Experiment gives unstrained AlNi3 (L12, Pm-3m) a saturation moment per atom of 0.0575 μB.
Task: estimate the OFR2 result for L12 AlNi3 (-2% equibiaxial strain in (001)).
Answer: net magnetic moment μ 0.19 μB/atom

Task: estimate the PBEsol+D3(BJ) result for BaGeLi2O4 (space group No. 121).
Answer: electron effective mass 0.46 m_e

Q: What does PET-OMat-S (machine-learned potential) give for AgCuGaInSe4 (space group No. 82) (+3% equibiaxial strain in (100))?
A: The strain energy is 7.174 meV/atom and the ⟨σ∥⟩ (tension positive) is 1.487 GPa.

Task: estimate the DFT-HSE06 result for NaInAsH (space group P63mc).
Answer: computed band gap Eg 1.65 eV

Task: estimate the DFT-r2SCAN result for GeRu3Si2Ti3 (space group No. 189).
Answer: formation energy -0.79 eV/atom

Measurements on MgN2Si (wurtzite-type superstructure, orthorhombic, Pna21) at ambient pressure find a band gap of 5.6 eV (powder, X-ray absorption and emission spectroscopy).
Q: What does DFT-HSE06 give for β-NaFeO2-type MgN2Si (under an applied pressure of 4 GPa)?
A: The computed band gap Eg is 5.79 eV.

Q: What does PBEsol+DMFT give for AuBa2CoN2 (space group No. 47)?
A: The maximum PM-phase persistent d-shell moment is 1.642 μ_B and the largest unscreened (instantaneous) d-shell local moment is 1.937 μ_B.

Q: What does Stillinger-Weber (force field) give for Cd2Hg3S2Se3 (space group No. 8) (-1.2% equibiaxial strain in (100))?
A: The strain energy is 2.435 meV/atom and the ⟨σ∥⟩ (tension positive) is -1.205 GPa.

Q: What does DFT-r2SCAN give for Co2Sn3 (space group C2/m)?
A: The formation energy is 0.21 eV/atom.

Task: estimate the DFT-r2SCAN result for Al2Mn (space group No. 123) (remark: doubtful).
Answer: M_orb for the most magnetic atomic species 0.005 μ_B

Q: What does MACE-MPA-0 (machine-learned potential) give for Ti2CoPd (space group P4/mmm)?
A: The wavenumber of the lowest-lying optical phonon at the Brillouin zone centre (negative if imaginary) is 78.66 cm⁻¹.

Task: estimate the DFT-r2SCAN result for EuLiP (space group No. 194).
Answer: V/N 20.4 Å³/atom

Task: estimate the OFR2 result for C4HfTaW2 (space group No. 12) (ε_biax = +1.6% in the (001) plane, all other strains zero).
Answer: DOS near EF (about ±0.2 eV) 0.233 states/eV per atom, strain energy 13.11 meV/atom and ⟨σ∥⟩ (tension positive) 12.25 GPa

Task: estimate the DFT-HSE06 result for Ba2SnTe3 (space group No. 15).
Answer: computed lowest direct bandgap 2.326 eV

Q: What does DFT-PBEsol give for MgZn2S3 (space group I-4m2)?
A: The volumetric mass density is 3.424 g/cm3, the mean nearest-neighbor separation is 2.348 Å, the lattice constant a is 3.849 Å, the lattice parameter c is 16.44 Å and the average of the 4 shortest interatomic distances from the S site is 2.363 Å.

When unstrained O4VY (I41/amd) is measured, the volume is 13.28 Å³/atom (diffraction).
Task: estimate the DFT-PBEsol result for scheelite-type O4VY (space group No. 88) (-1.2% equibiaxial strain in (100)).
Answer: V/N 11.5 Å³/atom